Computed values

Task: estimate the MS0 result for AuIn (No. 62).
Answer: DOS within ~0.4 eV of EF 0.297 states/eV per atom

Task: estimate the mBEEF result for dichromium carbide (No. 140).
Answer: DOS within ~0.4 eV of EF 0.801 states/eV per atom

Task: estimate the SCAN+rVV10 result for MgCu2SnSe2S2 (No. 3) (superlattice with a 1 + 1 repeat).
Answer: DOS within ~0.4 eV of EF 0.178 states/eV per atom

Task: estimate the HSEsol result for Si (P43212).
Answer: calculated energy gap 1.64 eV
In the lab, Si (adamantine, Fd-3m) shows a band gap of 1.12 eV (300 K).

Q: What does HSE06 give for Ta4WRu3 (No. 123)?
A: The formation energy from the elements is -0.43 eV atom⁻¹.

Q: What does PBEsol give for MnFe2Si (No. 225)?
A: The volume is 10.5 Å³ per atom.
Experiment gives it a volume of 10.92 Å³/atom (diffraction).

Q: What does MACE-MPA-0 (machine-learned potential) give for Ba2CaMgCd2Sb2As2 (Cm)?
A: The volume is 30.2 Å³ per atom.

Q: What does SevenNet-0 (machine-learned potential) give for ScRh2NiC (P4/mmm)?
A: The volume is 13.2 Å³ per atom.

Q: What does TASK give for Lu2NbVCo8 (No. 115) (superlattice with a 1 + 1 repeat)?
A: The net spin moment is 1.04 μ_B/atom.

Task: estimate the PBEsol+DMFT result for CdRu2P (No. 63).
Answer: largest long-lived d-shell local moment in the paramagnetic state 0.160 μ_B, largest instantaneous d-electron local moment 1.446 μ_B and quasiparticle mass renormalisation 1.251

Q: What does r²SCAN give for CoNiGa2 (P4/mmm) (2 + 2 superlattice)?
A: The DOS within ~0.4 eV of EF is 0.496 states/eV per atom.

Q: What does rVV10 give for a two-dimensional crystal of Mn2SSe2?
A: The DOS within ~0.2 eV of EF is 0.509 states/eV per atom, the spin polarisation near the Fermi level is 26.43 % and the max. atomic spin moment ms is 3.702 μ_B.